Ni2AuIn (#123) by optPBE-vdW (remark: without LO-TO splitting) → top zone-centre optical mode 205 1/cm
Co2AlGe2 (#164) by HSE06 hybrid DFT → elastic constant C33 405.0 GPa, elastic constant C44 57.02 GPa, Voigt-Reuss-Hill Poisson ratio ν_VRH 0.297, speed of sound (longitudinal, polycrystalline) 5.849 km s⁻¹, v_t (polycrystal) 3.141 km s⁻¹, Debye temperature from elastic constants 444.0 K
Ti4O (#221), same cell size and shape as Zr4O by MACE-MPA-0 (machine-learned potential) (remark: without LO-TO splitting) → top zone-centre optical mode 185 1/cm
RbLiBr2 (Immm), at 3 GPa by WC → V/N 27 Å³ per atom [experiment: RbLiBr2 (Cmcm) at ambient pressure: volume 31.56 Å³/atom (diffraction)]